Simulation summary

ordered Mg0.5Cd0.5S [P-3m1] by PBEsol -> calculated smallest direct gap 1.482 eV
AuCuTl2I6 [I4/mmm] by CAM-B3LYP -> calculated smallest direct gap 3.394 eV
Ca2CdO3 [Immm], on the lattice of Ca2MgO3 by M08-SO -> calculated smallest direct gap 7.259 eV
CdPbS2 [I-42d], lattice parameters set to PbZnS2 values by PBEsol -> calculated smallest direct gap 1.491 eV
Zn3HgSe4 [Pmm2] by HSEsol -> calculated smallest direct gap 1.435 eV
In5AlGa2PAs7 [Pm], -4.5% biaxial strain in the (100) plane by r2SCAN -> calculated smallest direct gap 0.437 eV
TiSHCl [R3m], (0001) biaxial strain, ε = -0.8% by r2SCAN+D3(BJ) -> calculated smallest direct gap 1.667 eV
C14H18Br2At2N2 [P-1], at 3 GPa by HSE06 (remark: doubtful: the cell isn't fully relaxed) -> calculated smallest direct gap 3.320 eV, hole mass (harmonic mean over directions) 1.530 m_e
TlBiF6 [Fm-3m], -1.2% axial strain in the [001] direction by HLE17 -> calculated smallest direct gap 3.715 eV
ScGeBiTe4, two-dimensional structure by GW (G0W0@PBEsol) (remark: doubtful: the step to a band edge, which was taken from another method's bands, may not hold here) -> calculated smallest direct gap 1.424 eV
Ti2Sc2O7 [Fd-3m] by r2SCAN -> calculated smallest direct gap 2.831 eV
C8H5ClN4 [P-1] by DD-r2SCANH -> calculated smallest direct gap 5.377 eV
Mg4Zn3CdSe8 [C2] by mBJ -> calculated smallest direct gap 3.202 eV
Mg3BeSe2Te2 [Pmm2] by HSE06 -> calculated smallest direct gap 2.878 eV
PtHf2Se3Te3 [Cm], uniaxial strain ∥ [100]: +1.6%, transverse dimensions constant by HSE06+D3 -> calculated smallest direct gap 0.923 eV, energy relative to the unstrained cell 0.435 meV/atom, uniaxial stress, positive in tension 0.360 GPa
carbon ditelluride (CTe2) [Pbcn], external pressure of 2 GPa by HSE06+D3 -> calculated smallest direct gap 0.859 eV
silver aluminium sulfide (AgAlS2) [Pna21] by TM -> calculated smallest direct gap 2.257 eV; vs experiment: AgAlS2 (I-42d): band gap = 3.13 eV (single crystal, room-temperature gap)
C2N2Te [Cmce], at 4.5 GPa by PBE0-1/3 -> calculated smallest direct gap 5.230 eV
BaNa4As2 [R-3m], (10-10) biaxial strain, ε = +2% by HSE06 -> calculated smallest direct gap 1.072 eV, hole mass (harmonic mean over directions) 0.333 m_e, energy relative to the unstrained cell 3.755 meV/atom, mean in-plane stress, positive in tension 1.065 GPa
2H-CuAlO2 [P63/mmc] by DD-r2SCANH -> calculated smallest direct gap 4.293 eV
RuTiBr6 [P-31m], (0001) biaxial strain, ε = +1% by rev-vdW-DF2 -> calculated smallest direct gap 0.637 eV
Cd2PbSnBr4I4 [P-1], (100) biaxial strain, ε = +2.25% by HSE06 -> calculated smallest direct gap 3.181 eV, hole mass (harmonic mean over directions) 1.200 m_e
C22H14N2 [P21/c], at 3 GPa by HISS -> calculated smallest direct gap 2.830 eV
Li2SiF6 [P321] by HSE06 -> calculated smallest direct gap 11.03 eV